Simulation summary

Formula & Symmetry & Case & Theory & Remark & Calculated smallest direct gap [eV] & measured \\
\hline
SnO2 & P3221 & - & r²SCAN0 & - & 4.369 & SnO2 (P42/mnm): band gap 3.5 eV (approximate) \\
SrTiO3 & P4mm & at 5 GPa & r²SCANh & - & 3.474 & SrTiO3 (cubic perovskite, Pm-3m) at ambient pressure: smallest direct gap 3.77 eV (single crystal, 300 K, spectroscopic ellipsometry) \\
HfSSe & P3m1 & - & PBE0 & - & 3.165 & - \\
SnGe4SeTe4 & Cm & -3% biaxial strain in the (100) plane & DFT-LDA & - & 0.463 & - \\
Cd2SeTe & R3m & +3% biaxial strain in the (0001) plane & PBE0@PBE & - & 1.450 & - \\
Al2GaInSb4 & Pmm2 & at 4 GPa & HSE06@PBE & - & 1.513 & - \\
CuNa2CsTe2 & P4mm & - & DFT (PBE) & - & 0.553 & - \\
TiZrLi4Si2O10 & P4mm & +2.4% biaxial strain in the (001) plane & HSE06 hybrid DFT & - & 5.112 & - \\
PbGeSSe & Pmn21 & - & DFT (PBE) & - & 0.462 & - \\
WSn2 & P6222 & - & r2SCAN meta-GGA & - & 0.564 & - \\
Zn2MgTe3 & P3m1 & - & HSE06@PBE & - & 2.272 & - \\
BaCdOSe & Cmcm & on the lattice of BaCoOSe & DFT (PBEsol) & - & 1.378 & - \\
K2H2OS & Pm & - & HSE06@PBE & - & 4.715 & - \\
Mo4S5Se3 & Pm & - & GFN1-xTB (tight binding) & doubtful: it relaxed to a cell whose proportions differ from the given one's by over 8% & 1.119 & - \\
Bi2Te3 & - & freestanding sheet & HSE06 hybrid DFT & - & 1.718 & - \\
t-ZrO2 & - & - & GW (G0W0 from PBE) & - & 5.734 & ZrO2 (tetragonal, P42/nmc): smallest direct gap 5.87 eV (film, nanostructure, 5 nm layers in Al2O3 nanolaminate, Al2O3 absorption subtracted, optical transmission and reflection) \\
GaScN2 & R-3m & +1% biaxial strain in the (10-10) plane & DFT (PBE) & - & 2.543 & - \\
K3Sb & P63/mmc & +2% biaxial strain in the (0001) plane & HSE06@PBE & - & 0.909 & unstrained K3Sb (α, P63/mmc): band gap 1.1 eV \\
α-quartz GeO2 & P3221 & +1.5% uniaxial strain along [1-100], other dimensions held & HSE06@PBE & - & 5.322 & unstrained GeO2 (hexagonal, quartz type, P3121): band gap 6.6 eV \\
SnC3O8 & C2 & - & DFT-LDA & - & 3.148 & - \\
marshite (CuI) & - & +2% biaxial strain in the (111) plane & GFN1-xTB (tight binding) & - & 2.607 & unstrained CuI (sphalerite, F-43m): band gap 2.95 eV (298 K, direct) \\
rutile (TiO2) & - & -3% biaxial strain in the (001) plane, other dimensions held & GW (G0W0 from PBE) & - & 3.376 & unstrained TiO2 (rutile, P42/mnm): smallest direct gap 3.2 eV \\
Al2InScO6 & R3 & - & SCAN & - & 4.148 & - \\
CsLiMoSe4 & F-43m & - & MS2 & - & 1.460 & - \\
AlAs & - & - & GW (G0W0 from PBE) & - & 2.970 & smallest direct gap 3.03 eV (zincblende, 300 K, excitonic gap, high impurity content, photoluminescence) \\
CuPt-ordered AlGaAs2 & - & - & PBE0@PBE & - & 2.237 & - \\
PtK2C2 & P-3m1 & +3.6% shear strain between [11-20] and [1-100] & DFT (PBE) & - & 0.908 & - \\
Rb4Si2GeCS2 & Cm & +2.4% uniaxial strain along [100] & HSE06@PBE & - & 1.696 & - \\
ZrHf3S8 & C2/m & - & PBE+D3(BJ) & - & 0.853 & - \\
Y4S5O & Cm & - & DFT (PBEsol) & - & 2.150 & - \\
AgTa3O8 & Pmmn & - & r2SCAN meta-GGA & - & 1.780 & - \\
ZnK4PAs & R3m & - & DFT (PBE) & - & 0.883 & - \\